Calculated properties

Q: What does Tersoff (force field) give for ordered Ge0.125Si0.875 [P-43m] (biaxial ε∥ = -2.25%, (001) plane)?
A: The frequency of the lowest Γ-point optical mode (negative values denote imaginary frequencies) is 195.3 1/cm.

Task: estimate the PBEsol result for CsGeI2Br [Pmmm] (biaxial ε∥ = -1.6%, (001) plane).
Answer: lattice constant a 4.264 Å, unit-cell parameter b 5.373 Å, unit cell dimension c 8.034 Å, density ρ 4.865 g/cm³, average nearest-neighbor distance ⟨dNN⟩ 3.057 Å and shortest I–neighbor distance in the first coordination shell 2.992 Å

Task: estimate the PBE result for the molybdenum tin oxide MoSnO4 [Cmmm] (applied [010]–[100] shear of +3.6%).
Answer: magnetization M 0.00 μ_B/atom

Measurements on MgS (rock-salt, Fm-3m) find a formation enthalpy of -351 kJ/mol (298 K).
Q: What does PET-OMat-S (machine-learned potential) give for zinc-blende magnesium sulfide?
A: The formation energy is -1.42 eV atom⁻¹.

Experiment gives MgZn2O3 (alloy, P63mc) a band gap of 3.99 eV (film, optical transmission).
Task: estimate the HSE06@PBE result for MgZn2O3 [P3m1] (at 12 GPa).
Answer: calculated bandgap energy 3.28 eV

Q: What does PBEsol give for PdCuSn2 [P-3m1]?
A: The density ρ is 8.898 g/cm³, the average nearest-neighbor distance ⟨dNN⟩ is 2.662 Å, the lattice constant a is 4.076 Å, the unit cell dimension c is 5.285 Å and the mean bond length between the Pd site and its 8 nearest neighbours is 2.698 Å.

Task: estimate the PBE result for Mn2OS [R-3m].
Answer: calculated lowest direct band-gap energy E_dir 1.097 eV

Task: estimate the revPBE result for epsilon-titanium monoxide (remark: doubtful: it includes the strain energy of another functional's geometry).
Answer: ΔE relative to C2/m -34.42 meV per atom

Q: What does r2SCAN give for the hafnium tungsten oxide HfWO5 [C2] (biaxial ε∥ = +2.4%, (100) plane)?
A: The energy difference ΔE with respect to the unstrained lattice is 11.37 meV per atom and the average in-plane normal stress (+ tensile, − compressive) is 6.367 GPa.

Q: What does LDA give for rock-salt NbC [Fm-3m]?
A: The electronic density of states near the Fermi level (within about 0.2 eV) is 0.356 states/eV per atom and the Fermi velocity averaged over the Fermi surface is 8.265 10⁵ m/s.

Q: What does LDA give for ZnSiN2 [P3m1] (+3.6% biaxial strain in the (0001) plane)?
A: The energy difference ΔE with respect to the unstrained lattice is 32.10 meV per atom and the average in-plane normal stress (+ tensile, − compressive) is 13.24 GPa.

Task: estimate the r2SCAN+rVV10 result for the calcium aluminum hafnium oxide CaAl2HfO6 [P4/mmm] (with the lattice vectors of SrAl2HfO6).
Answer: electron band mass 0.60 m0

Task: estimate the PBE result for monoclinic aluminum niobate (biaxial ε∥ = -1.5%, (001) plane).
Answer: maximum first-shell bond length around aluminum 2.019 Å and out-of-plane strain normal to (001) 1.013 %

Q: What does PBEsol give for delta′-dititanium nitride (-2.4% biaxial strain parallel to (001), zero out-of-plane strain)?
A: The electronic density of states near the Fermi level (within about 0.2 eV) is 0.383 states/eV per atom, the energy difference ΔE with respect to the unstrained lattice is 26.31 meV per atom and the average in-plane normal stress (+ tensile, − compressive) is -15.10 GPa.

Task: estimate the PBEsol result for ordered Si0.5Sn0.5 [Fmmm] (biaxial ε∥ = -2.4%, (010) plane).
Answer: frequency of the lowest Γ-point optical mode (negative values denote imaginary frequencies) 55.77 1/cm

Task: estimate the PBEsol result for the cesium silver bismuth antimonide Cs2AgBiSb2 [P-4m2].
Answer: density ρ 6.022 g/cm³, average nearest-neighbor distance ⟨dNN⟩ 3.287 Å, lattice constant a 5.206 Å, unit cell dimension c 8.404 Å and mean bond length between the Cs site and its 9 nearest neighbours 3.892 Å